When ZnLa$_2$O$_4$ in I4/mmm (+3.38% shear deformation between [110] and [001]) is calculated with GGA-PBE, the calculated smallest direct gap is 2.995 eV.
We ran HSE on GaAlN2 in R3m and found that its calculated smallest direct gap is 3.818 eV.
We ran PET-OMat-S+D3(BJ) (machine-learned potential) on Hf$_3$Si$_3$N$_8$ in P$\bar{6}$ and found that its enthalpy of formation is -1.27 eV per atom.
We ran BLYP on WO3 in Pm-3m (-1.5% biaxial strain in the (001) plane) and found that its lowest zone-center optical phonon frequency (negative if imaginary) is -318.2 cm⁻¹.
When HfCl4 in P2/c is calculated with PBE+D3(BJ) (remark: doubtful), the hole effective mass (harmonic mean over directions) is 1.753 m₀.
We ran PBE+U on zincblende CuCl in F$\bar{4}$3m (input structure in space group R3m) and found that its calculated band gap E$_g$ is 1.69 eV. When it is measured, the band gap is 3.42 eV (zincblende, 4 K, exciton absorption series).
We ran PET-OMat-S+D3(BJ) (machine-learned potential) on AlB$_5$N$_6$ in P$\bar{6}$2m (-4.5% axial strain along [1$\bar{1}$00] at fixed cross-section) and found that its strain energy is 48.37 meV per atom and its σ (uniaxial, tension positive) is -37.87 GPa.
We ran GGA-PBEsol on Fe$_2$Pt$_3$PdNi$_2$ in Pmm2 (uniaxially strained by -2.4% along [001]) and found that its mean density of states in a window of roughly ±0.2 eV centred on E$_F$ is 0.932 states/eV per atom, its electron spin polarization in an energy window around E$_F$ is -52.08 %, its maximum spin magnetic moment on a single atom is 3.097 Bohr magnetons, its strain energy is 4.110 meV per atom and its σ (uniaxial, tension positive) is -3.939 GPa.
We ran DFT-LDA on GaScAl$_2$O$_6$ in Pmma (ordered Pmma structure with 67% unlike-atom pairs) and found that its m$_e$* is 0.46 m₀.
When Ag$_2$TaNbO$_6$ in R3 ((11$\bar{2}$0) in-plane biaxial strain of +0.8%) is calculated with GGA-PBEsol, the strain energy is 0.993 meV per atom and the mean in-plane stress (negative in compression) is 1.650 GPa.
When GaAl2As3 in P3m1 (-1.2% biaxial strain in the (0001) plane) is calculated with GGA-PBE, the calculated smallest direct gap is 1.038 eV.
We ran PW91 on Mn$_6$ZnGeC$_2$ in P4/mmm (+4.5% shear deformation between [100] and [001]) and found that its mean density of states in a window of roughly ±0.2 eV centred on E$_F$ is 0.742 states/eV per atom, its electron spin polarization in an energy window around E$_F$ is -42.72 % and its maximum spin magnetic moment on a single atom is 2.344 Bohr magnetons.
When Mg$_6$CuSb in Amm2 is calculated with r²SCAN, the enthalpy of formation is -0.02 eV per atom.
We ran PET-OMat-S (machine-learned potential) on InN ((10$\bar{1}$0) in-plane biaxial strain of -4.5%) and found that its strain energy is 43.22 meV per atom and its mean in-plane stress (negative in compression) is -9.635 GPa.
We ran GGA-PBE on CaFe$_2$Se$_4$ in I4$_1$/amd and found that its net magnetic moment μ is 0.00 Bohr magnetons per atom.
We ran GGA-PBE on NaFeAs in P4/nmm (remark: doubtful; without LO-TO splitting) and found that its highest Γ-point phonon frequency is 297 cm⁻¹. Measurements on it find a highest zone-centre phonon of 281 cm⁻¹ (single crystal, polarised Raman scattering).
We ran DFT-LDA on CsBaBr$_3$ in Pnma (cell parameters taken from CsPbBr$_3$) and found that its hole effective mass (harmonic mean over directions) is 2.101 m₀.
We ran GGA-PBE on ZrGeSi$_2$O$_8$ in Pm and found that its cell volume per atom is 9.6 Å³ per atom.
When YScIn$_2$N$_4$ in R3m is calculated with PET-MAD-S 1.6 (machine-learned potential), the cell volume per atom is 12.7 Å³ per atom.
When a sheet of Hf2Ti2S4TeSe3 is calculated with rSCAN (remark: doubtful), the IP is 5.68 eV.
When ZrTaTi$_2$Si$_4$ in Pmm2 is calculated with GGA-PBEsol, the mean density of states in a window of roughly ±0.2 eV centred on E$_F$ is 0.574 states/eV per atom.
We ran Tersoff (force field) on SiGe in Pmm2 ((001) in-plane biaxial strain of +3%) (remark: without LO-TO splitting) and found that its highest Γ-point phonon frequency is 481 cm⁻¹. Measurements on Si0.5Ge0.5 (diamond-type random alloy, Fd-3m) find a highest zone-centre phonon of 490 cm⁻¹ (film, 300 K, Raman scattering).
We ran MACE-MPA-0 (machine-learned potential) on Sb$_4$PO$_4$I in C2/m and found that its enthalpy of formation is -0.90 eV per atom.
We ran GGA-PBE on RuPdNi2Si4 in Pm (+2.25% uniaxial strain along [010], other dimensions held) and found that its mean density of states in a window of roughly ±0.2 eV centred on E$_F$ is 0.285 states/eV per atom.